First-principles data

Compound  Symmetry  System  lab value  Theory  Remark  Result
IrPtNi3Al5  P4mm, tetragonal  (1 1 0)-oriented surface, 6.2 Å slab  -  HSEsol  doubtful: the k-mesh, or the interpolation on it, may be too coarse  electron work function 5.00 eV
Ti3IrRh2  P4/mmm, tetragonal  (1 0 1)-oriented surface, 8.4 Å slab  -  HISS  -  calculated band gap 0.00 eV
Fr2AgSbCl6  Fm-3m, cubic  neutral Cl self-interstitial (Cl(i)), simulation box of 30 atoms  -  r2SCAN meta-GGA  -  calculated largest spacing between adjacent energy levels near the Fermi level 1.312 eV; calculated HOMO-LUMO gap 0.171 eV
CdZn2STe2  P3m1, trigonal  (11-20)-oriented surface, 8.5 Å slab  -  HSE12  -  calculated lowest direct band-gap energy E_dir 2.783 eV
Zr2Nb2WC5  Cm, monoclinic  neutral W-on-Nb antisite (W(Nb)) (site 2 of 2), 30-atom supercell, referenced to the pure elements  -  HSE06 hybrid DFT  doubtful: it includes the strain energy of another functional's geometry  defect formation energy 1.60 eV
Al2Ga2PAs2Sb  P1, triclinic  -  -  r2SCAN meta-GGA  -  CBM effective mass 0.17 m_0
Sc4As3Se  Cmmm, orthorhombic  neutral As-site vacancy (V(As)) (site 2 of 2), 32-atom supercell, referenced to the pure elements  -  HSE06 hybrid DFT  doubtful: it includes the strain energy of another functional's geometry  defect formation energy 3.80 eV
rocksaline MgMoN2  -  Bi incorporated on the Mg sublattice (Bi(Mg)), 1 in every 8 substituted  -  HSE06 hybrid DFT  doubtful: it includes the strain energy of another functional's geometry  energy of substitution 8.73 eV
YCuW2O8  P-1  -  YCuW2O8 (P1): volume 12.59 Å³/atom (diffraction)  GGA-PBEsol  -  V/N 12.7 Å³ per atom
SiSe2 (silicon diselenide)  P-4m2, tetragonal  atomically thin sheet, layer number N = 1  -  HSE06+D3  -  CBM effective mass 0.24 m_0
BaSr2Sc2O6  I4/mmm, tetragonal  -  -  r2SCAN+D3(BJ)-ATM  -  CBM effective mass 1.06 m_0
NiV2O6 (nickel metavanadate)  Amm2, orthorhombic  (0 1 0)-oriented surface, 5.3 Å slab  -  HSE06 hybrid DFT  -  magnetic moment 0.22 μB per atom
HfCuSi2  P4/nmm, tetragonal  (1 0 0)-oriented surface, 7.3 Å slab  -  HSE06 hybrid DFT  doubtful: it includes the strain energy of another functional's geometry  surface energy per unit area 2.14 J m-2
HgZnTe2  Pmn21, orthorhombic  (1 0 0)-oriented surface, 8.9 Å slab  -  HISS+SOC  -  electron affinity χ 3.67 eV
InGa5AlSb7  P1, triclinic  middle pair  -  CAM-B3LYP+SOC  -  calculated largest spacing between adjacent energy levels near the Fermi level 2.751 eV; calculated HOMO-LUMO gap 2.751 eV
Nb5Mo4  I4/mmm, tetragonal  (1 0 0)-oriented surface, 14.4 Å slab  -  GGA-PBEsol  -  calculated band gap 0.00 eV
Sr2ZrTiO6  C2/m, monoclinic  neutral Ti-on-Zr antisite (Ti(Zr)), simulation box of 40 atoms  -  r2SCAN meta-GGA  -  mean outward NN displacement Δr around the defect -0.093 Å; largest displacement magnitude among host-lattice atoms 0.157 Å
Y2HfPt3Si4  P-4m2, tetragonal  neutral Pt-site vacancy (V(Pt)) (8-fold site), simulation box of 30 atoms  -  GGA-PBEsol  -  density of states N(E) averaged over approximately E_F ± 0.4 eV 0.387 states/eV per atom
TaRhP  Pnma, orthorhombic  (0 1 0)-oriented surface, 5.6 Å slab  -  HSE06 hybrid DFT  -  electron work function 4.60 eV
NaPb2O6I  P21/c  -  -  DD-RSH-CAM  -  calculated largest spacing between adjacent energy levels near the Fermi level 5.391 eV; calculated HOMO-LUMO gap 5.391 eV
FeCo2Pt  -  (100)-oriented film, ≈7 Å thick, Fe → Ru substitution at the outermost Fe sites  -  v2-sregTM  -  electron work function 4.86 eV
RhCu5  R32  (10-10) surface, 7.6 Å film  -  HSE06 hybrid DFT  -  electron work function 4.41 eV
TaRh5Ga4  P4/mmm, tetragonal  (1 1 0)-oriented surface, 8.3 Å slab  -  HSEsol  -  electron work function 4.80 eV
WRu2Ir  Cmcm, orthorhombic  -  -  SCAN+rVV10  -  formation energy per atom -0.29 eV/atom
PtPb3Bi  P42/mnm, tetragonal  -  -  N12  -  density of states N(E) averaged over approximately E_F ± 0.4 eV 0.447 states/eV per atom
ZnAg4  Immm, orthorhombic  -  -  GGA-PBEsol  -  V/N 16.1 Å³ per atom
BaZnTiSe4  P4/nbm, tetragonal  (1 0 1)-oriented surface, 9.6 Å slab  -  r2SCAN+D3(BJ)+SOC  doubtful: it includes the strain energy of another functional's geometry  surface energy per unit area 0.57 J m-2
AgTlI2  I4/mcm  -  -  HSE06 hybrid DFT  -  calculated largest spacing between adjacent energy levels near the Fermi level 2.246 eV; calculated HOMO-LUMO gap 2.246 eV
CdHg2SeTe2  I-4m2, tetragonal  -  -  HSE06 hybrid DFT  -  calculated largest spacing between adjacent energy levels near the Fermi level 0.349 eV; calculated HOMO-LUMO gap 0.349 eV
YAlO3 (yttrium orthoaluminate)  Pnma, orthorhombic  C incorporated on the O sublattice (C(O)) (5-fold site), 1 in every 24 substituted  -  HSE06 hybrid DFT  -  lattice parameter along the a axis 5.368 Å; b 7.371 Å; c-axis lattice parameter 5.194 Å; mean distance between the dopant and its 2 nearest neighbours 1.997 Å; relative change in volume per atom 1.443 %
ZrPd5Ag2  I4/mmm, tetragonal  -  -  r2SCAN meta-GGA  -  V/N 16.1 Å³ per atom
NiTa2F12  P-1, triclinic  atomically thin sheet, layer number N = 1  -  LDA+U  -  ionization energy 9.22 eV